Simulation summary

| Formula | Space group | Case | experiment | Method | Remark | Result |
|---|---|---|---|---|---|---|
| Gd10RhCd3 | P63/mmc | - | - | PBE+U | - | net magnetization 5.37 μB per atom |
| ordered AlP0.75As0.25 | Cm | -3.6% axial strain along [010] at fixed cross-section | - | DFT (r2SCAN) | - | average nearest-neighbor distance 2.347 Å; shortest As nearest-neighbour distance 2.392 Å; longest As bond length in the first coordination shell 2.427 Å |
| CuInO | P4322 | - | - | DFT (r2SCAN) | - | a-axis lattice constant 4.794 Å; c-axis lattice parameter 9.457 Å; mass per unit volume 5.941 g/cm3; average nearest-neighbor distance 1.999 Å; shortest Cu nearest-neighbour distance 1.819 Å; longest Cu bond length in the first coordination shell 1.819 Å |
| ordered Hf0.5Ti0.5WO4 | Cmm2 | +0.75% (001) biaxial strain | - | DFT (r2SCAN) | - | N(E) within ~0.4 eV of EF 0.372 states/eV per atom |
| AgScO3 | P63cm | at p = 8 GPa | - | revPBE | - | computed band gap 0.00 eV |
| C14 YOs2 | P63/mmc | -4.5% biaxial strain in the (0001) plane | unstrained YOs2 (hexagonal Laves C14, MgZn2-type, P63/mmc): a = 5.307, c = 8.79 Å (300 K, powder XRD) | DFT (r2SCAN) | - | a-axis lattice constant 5.030 Å; c-axis lattice parameter 9.335 Å; mass per unit volume 15.24 g/cm3; average nearest-neighbor distance 2.685 Å; shortest Os nearest-neighbour distance 2.467 Å; longest Os bond length in the first coordination shell 2.763 Å |
| ordered InP0.2As0.8 | I-4 | -2% (001) biaxial strain | - | SevenNet-0 (machine-learned potential) | - | lowest optical phonon frequency at Γ (imaginary shown as negative) 58.46 cm-1 |
| ZnCdNiFe | Pmm2 | -2.4% (001) biaxial strain | - | revPBE | - | net magnetization 0.75 μB per atom |
| Sn2MoTaS8 | Pmm2 | - | - | DFT (LDA) | - | N(E) within ~0.4 eV of EF 0.415 states/eV per atom |
| ordered GaSe0.625S0.375 | P3m1 | - | - | PBE+D3 | - | harmonic mean of the directional hole effective masses 0.344 m0 |
| ordered Sr0.5Ba0.5HfO3 | P4/mmm | +0.8% (110) biaxial strain | - | DFT-PBE | without LO-TO splitting | ω_max(Γ) 724 cm-1 |
| RbBr2Cl | P4/mmm | - | - | GW (G0W0@LDA) | - | computed direct gap Eg,dir 3.725 eV |
| Sn2NiPdCu4 | Pmm2 | -1% (001) biaxial strain | - | MACE-MPA-0 (machine-learned potential) | - | volume 14.3 Å³/atom |
| cotunnite hafnium(IV) oxide | - | -0.75% (100) biaxial strain | unstrained HfO2 (tetragonal, P42/nmc): density = 10 g/cm³ | DFT (r2SCAN) | - | a-axis lattice constant 5.550 Å; b-axis length 3.275 Å; c-axis lattice parameter 6.390 Å; mass per unit volume 12.04 g/cm3; average nearest-neighbor distance 2.120 Å; shortest O nearest-neighbour distance 2.104 Å |
| CoRe3La5O16 | P-1 | - | - | PBE+U | - | E_f -2.96 eV per atom |
| LiYSi | P-62m | at the lattice parameters of YAgSi | - | DFT-PBEsol | doubtful | N(E) within ~0.2 eV of EF 0.109 states/eV per atom |
| ordered Zn0.25Cd0.75Te | P-43m | uniaxial [110] strain of -3.6% | - | PBE+D3(BJ) | - | lowest optical phonon frequency at Γ (imaginary shown as negative) 27.70 cm-1 |
| Ga4Mn | Im-3m | uniaxial [111] strain of +3% | Ga4Mn (Im-3m): ordered moment = 0.8 μB (for Mn, at 1.5 K, by neutron powder diffraction, on a polycrystal) | rSCAN | - | N(E) within ~0.4 eV of EF 0.246 states/eV per atom; maximum local spin moment 1.933 μB; total energy per atom referenced to zero strain 7.646 meV per atom; applied uniaxial stress (σ > 0 for tension) 4.646 GPa |
| Sc2Al3GaN6 | P4mm | - | - | SevenNet-0 (machine-learned potential) | without LO-TO splitting | ω_max(Γ) 807 cm-1 |
| TiSeTe | - | 2D form | - | DFT-PBEsol | - | average nearest-neighbor distance 2.614 Å; distance between the outermost atomic planes 3.391 Å; a-axis lattice constant 3.537 Å; avg. NN distance at the Ti site (6 neighbors) 2.659 Å |
| AlCuCs2Br6 | Fm-3m | - | - | PET-OMAD-S (machine-learned potential) | - | volume 28.0 Å³/atom |
| AlBP2 | P3m1 | -1% (0001) biaxial strain | - | DFT (r2SCAN) | - | me* 0.41 m0 |
| Zn2CdMn9O16 | C2 | - | - | PBE+U | - | maximum local spin moment 4.550 μB |
| Ti3Zn5 | P4/mmm | - | - | DFT-PBEsol | - | N(E) within ~0.2 eV of EF 0.799 states/eV per atom; spin polarization near the Fermi level -9.06 % |